Experimentally, C (graphene, P63/mmc) has a work function of 4.39 eV (monolayer, threshold X-PEEM). When a sheet of carbon [R-3m] (1L) is calculated with LAK, the E_vac − EF is 4.21 eV.

We ran WC on a (001) film of elemental chromium (t ≈ 10 Å, outermost Cr atoms replaced with Ni) and found that its E_vac − EF is 4.95 eV.

When the (0001) face of WSn2 [P6222] (12.5 Å thin film) is calculated with HSE, the E_vac − EF is 4.20 eV.

When the (0001) face of Mg3Sn [P63/mmc] (12.9 Å thin film) is calculated with r2SCAN+SOC, the E_vac − EF is 3.60 eV.

When a sheet of yttrium monochloride [R-3m] (thickness of 2 layers) is calculated with DFT-LDA, the E_vac − EF is 4.90 eV.

When a sheet of VSnS3Se [P21/m] (thickness of 2 layers) is calculated with r2SCAN+rVV10, the E_vac − EF is 5.91 eV.

When an As-for-S substitution (As_S) (3-fold site) in a sheet of Bi4S3Te3 (1/6 substitution) is calculated with LAK (remark: doubtful), the E_vac − EF is 5.85 eV.

When the (010) face of Ni2GeSi [P21/m] (6.8 Å thin film) is calculated with GGA-PBE, the E_vac − EF is 4.62 eV.

When the (11-20) face of CuAl [R-3m] (6.9 Å thin film) is calculated with GGA-PBEsol, the E_vac − EF is 4.44 eV.

When a neutral Te-on-Sb antisite in a sheet of Sb2Te3 (35-atom cell) is calculated with revPBE, the E_vac − EF is 3.92 eV.

When the (0001) face of ZrTi3 [P63/mmc] (9.4 Å thin film) is calculated with GGA-PBEsol, the E_vac − EF is 4.41 eV.

When a sheet of alpha-argentic fluoride [Pbca] (1L) is calculated with PBE+rVV10L, the E_vac − EF is 7.19 eV.

When the (101) surface of Zr2Ir [I4/mcm] (4.3 Å film) is calculated with r²SCAN, the E_vac − EF is 3.65 eV.

When a sheet of 1T-titanium(IV) selenide (1L) is calculated with r²SCAN, the E_vac − EF is 5.43 eV.

When the (010) surface of Fe3Co [Cmmm] (8.1 Å film) is calculated with GGA-PBE, the E_vac − EF is 4.81 eV.

When the (100) face of CoFe [Cmmm] (5.6 Å thin film) is calculated with GGA-PBE, the E_vac − EF is 4.08 eV.

We ran PBE+D3(BJ) on a sheet of TiGePTe2 [R3m] (thickness of 3 layers) (remark: doubtful) and found that its E_vac − EF is 4.85 eV.

We ran DFT-LDA on the (110) surface of WGeSi [I4mm] (9.2 Å film) and found that its E_vac − EF is 4.63 eV.

When the (100) face of ZrTiSi2 [Pmn21] (5.5 Å thin film) is calculated with DFT-LDA, the E_vac − EF is 4.13 eV.

When the (11-20) face of Ti2CN [R-3m] (6.1 Å thin film) is calculated with GGA-PBE, the E_vac − EF is 3.68 eV.

We ran GGA-PBE on the (010) face of CoAgSn2 [Pmn21] (20.7 Å thin film) and found that its E_vac − EF is 4.47 eV.

Experiment gives Ga (α-Ga, Cmce) a work function of 4.35 eV. When the (010) face of elemental gallium [Cmce] (11.6 Å thin film) is calculated with PBE+rVV10L, the E_vac − EF is 4.44 eV.

We ran GGA-PBE on the (100) face of Nb2CTe [Imm2] (6.4 Å thin film) and found that its E_vac − EF is 3.85 eV.

We ran GGA-PBEsol on the (11-20) face of TaNbN [P3m1] (4.7 Å thin film) and found that its E_vac − EF is 3.58 eV.